Relaxed structures from a DFT study of Li on Mo's site in MoSe2 (P63/mmc)

They can include metastable forms and reference structures, such as a clean host or a free molecule. Learned potentials proposed many of the starting structures, and made any amorphous part.

A periodic cell (LiMo17Se36, charge -3), relaxed in DD-RSH-CAM:
54
Lattice="9.916 0 0 4.958 8.5875 0 0 0 13.0926" pbc="T T T"
Se 1.703 0.901 1.636
Se 8.21 0.919 1.645
Se 4.943 0.954 1.634
Se 9.902 3.876 1.646
Se 8.299 6.687 1.597
Se 11.549 6.669 1.61
Se 3.303 3.821 1.65
Se 6.634 3.817 1.654
Se 4.966 6.726 1.668
Mo 3.331 1.908 3.268
Mo 6.554 1.897 3.27
Li 9.921 1.915 3.283
Mo 4.966 4.786 3.269
Mo 11.57 4.815 3.269
Mo 8.274 4.858 3.268
Mo 6.718 7.595 3.267
Mo 9.912 7.615 3.268
Mo 13.143 7.588 3.269
Se 1.703 0.901 4.894
Se 8.206 0.913 4.898
Se 4.944 0.951 4.903
Se 3.3 3.822 4.886
Se 6.635 3.816 4.881
Se 9.902 3.877 4.898
Se 4.967 6.727 4.871
Se 8.298 6.687 4.937
Se 11.549 6.666 4.926
Se 3.304 1.908 8.175
Se 6.614 1.904 8.174
Se 9.916 1.909 8.181
Se 4.958 4.774 8.183
Se 8.267 4.77 8.175
Se 11.565 4.769 8.173
Se 6.611 7.636 8.177
Se 9.917 7.638 8.183
Se 13.219 7.638 8.173
Mo 1.661 0.955 9.816
Mo 4.961 0.965 9.818
Mo 8.262 0.954 9.816
Mo 3.304 3.817 9.817
Mo 6.618 3.815 9.816
Mo 9.919 3.826 9.818
Mo 4.96 6.689 9.817
Mo 8.262 6.68 9.817
Mo 11.578 6.678 9.816
Se 4.96 4.771 11.45
Se 3.301 1.905 11.461
Se 6.614 1.903 11.461
Se 9.917 1.908 11.452
Se 8.264 4.769 11.457
Se 11.568 4.769 11.458
Se 6.613 7.638 11.458
Se 9.92 7.633 11.451
Se 13.22 7.639 11.46

A periodic cell (LiMo17Se36, charge -1), relaxed in DD-RSH-CAM:
54
Lattice="9.916 0 0 4.958 8.5875 0 0 0 13.0926" pbc="T T T"
Se 1.761 0.864 1.617
Se 5.002 0.954 1.637
Se 6.612 3.819 1.65
Se 9.894 3.967 1.624
Se 4.96 6.667 1.646
Se 8.291 6.699 1.59
Se 11.589 6.723 1.635
Se 8.299 0.969 1.652
Se 3.229 3.775 1.678
Mo 3.341 1.807 3.273
Mo 6.616 1.903 3.273
Li 10.047 1.993 3.268
Mo 4.93 4.747 3.273
Mo 8.209 4.877 3.275
Mo 11.499 4.857 3.275
Mo 6.666 7.529 3.27
Mo 9.93 7.644 3.273
Mo 13.226 7.63 3.272
Se 1.756 0.865 4.919
Se 5.003 0.953 4.91
Se 8.304 0.97 4.89
Se 3.231 3.774 4.87
Se 6.612 3.818 4.896
Se 9.895 3.967 4.926
Se 4.96 6.668 4.897
Se 11.59 6.723 4.911
Se 8.289 6.701 4.956
Se 3.316 1.913 8.185
Se 6.624 1.913 8.185
Se 9.929 1.915 8.187
Se 4.965 4.775 8.189
Se 8.273 4.777 8.187
Se 11.578 4.778 8.185
Se 6.62 7.639 8.188
Se 9.928 7.642 8.19
Se 13.233 7.643 8.185
Mo 1.67 0.962 9.82
Mo 4.974 0.967 9.819
Mo 8.278 0.964 9.819
Mo 3.316 3.824 9.819
Mo 6.625 3.824 9.819
Mo 9.93 3.83 9.819
Mo 4.971 6.69 9.819
Mo 8.275 6.688 9.819
Mo 11.587 6.689 9.819
Se 4.965 4.774 11.449
Se 8.273 4.776 11.449
Se 9.93 7.64 11.448
Se 3.316 1.912 11.454
Se 6.625 1.913 11.454
Se 9.929 1.916 11.451
Se 11.579 4.778 11.452
Se 6.62 7.639 11.452
Se 13.232 7.642 11.453

A periodic cell (LiMo17Se36, charge -2, atomic moments summing to 0.9 μB), relaxed in DD-RSH-CAM:
54
Lattice="9.916 0 0 4.958 8.5875 0 0 0 13.0926" pbc="T T T"
Se 1.735 0.888 1.613
Se 8.246 0.939 1.635
Se 4.976 0.951 1.633
Se 6.611 3.823 1.649
Se 9.895 3.89 1.631
Se 8.291 6.678 1.605
Se 11.553 6.695 1.617
Se 3.264 3.801 1.663
Se 4.954 6.715 1.667
Mo 3.34 1.857 3.268
Mo 6.581 1.904 3.27
Li 9.973 1.918 3.279
Mo 4.944 4.771 3.269
Mo 8.256 4.827 3.271
Mo 11.524 4.834 3.269
Mo 6.701 7.592 3.268
Mo 9.918 7.626 3.269
Mo 13.15 7.623 3.27
Se 1.736 0.887 4.922
Se 4.976 0.949 4.905
Se 8.24 0.935 4.911
Se 3.264 3.801 4.874
Se 6.609 3.823 4.89
Se 9.895 3.893 4.913
Se 4.954 6.715 4.871
Se 8.291 6.68 4.932
Se 11.553 6.693 4.921
Se 3.304 1.908 8.18
Se 6.612 1.907 8.18
Se 9.916 1.908 8.181
Se 4.955 4.772 8.184
Se 8.264 4.77 8.18
Se 11.566 4.77 8.179
Se 6.609 7.634 8.181
Se 9.915 7.636 8.185
Se 13.22 7.638 8.178
Mo 1.659 0.955 9.816
Mo 4.961 0.962 9.816
Mo 8.265 0.957 9.816
Mo 3.304 3.818 9.816
Mo 6.615 3.818 9.816
Mo 9.919 3.823 9.816
Mo 4.959 6.686 9.817
Mo 8.262 6.681 9.816
Mo 11.575 6.682 9.815
Se 4.956 4.77 11.447
Se 9.917 7.633 11.446
Se 3.303 1.907 11.453
Se 6.613 1.906 11.453
Se 9.916 1.908 11.45
Se 8.263 4.769 11.451
Se 11.567 4.77 11.451
Se 6.61 7.635 11.452
Se 13.219 7.637 11.453

A periodic cell (LiMo17Se36, atomic moments summing to 0.7 μB), relaxed in DD-RSH-CAM with forces of up to 0.12 eV/Å left:
54
Lattice="9.916 0 0 4.958 8.5875 0 0 0 13.0926" pbc="T T T"
Se 1.749 0.854 1.627
Se 5.003 0.946 1.624
Se 6.608 3.82 1.65
Se 9.876 3.968 1.618
Se 4.961 6.654 1.643
Se 8.29 6.705 1.585
Se 11.575 6.719 1.624
Se 8.346 0.985 1.696
Se 3.227 3.775 1.673
Mo 3.339 1.81 3.269
Mo 6.601 1.914 3.28
Li 10.092 2.033 3.268
Mo 4.925 4.741 3.273
Mo 8.218 4.879 3.271
Mo 11.5 4.853 3.277
Mo 6.668 7.535 3.273
Mo 9.931 7.646 3.273
Mo 13.228 7.61 3.268
Se 8.346 0.993 4.843
Se 1.741 0.852 4.917
Se 4.989 0.943 4.924
Se 3.228 3.773 4.873
Se 6.608 3.825 4.901
Se 9.884 3.968 4.931
Se 4.958 6.656 4.899
Se 11.581 6.725 4.92
Se 8.292 6.701 4.961
Se 3.315 1.912 8.187
Se 6.623 1.913 8.187
Se 9.928 1.915 8.187
Se 4.964 4.774 8.188
Se 8.271 4.776 8.189
Se 11.578 4.777 8.186
Se 6.619 7.637 8.19
Se 9.928 7.641 8.191
Se 13.233 7.641 8.188
Mo 1.667 0.963 9.819
Mo 4.973 0.966 9.819
Mo 8.28 0.965 9.819
Mo 3.316 3.824 9.819
Mo 6.623 3.825 9.818
Mo 9.93 3.828 9.818
Mo 4.97 6.687 9.819
Mo 8.276 6.688 9.819
Mo 11.585 6.688 9.819
Se 6.624 1.913 11.45
Se 9.928 1.916 11.45
Se 4.964 4.773 11.449
Se 8.271 4.776 11.448
Se 6.619 7.637 11.448
Se 9.928 7.639 11.446
Se 3.315 1.912 11.451
Se 11.578 4.777 11.45
Se 13.232 7.641 11.45
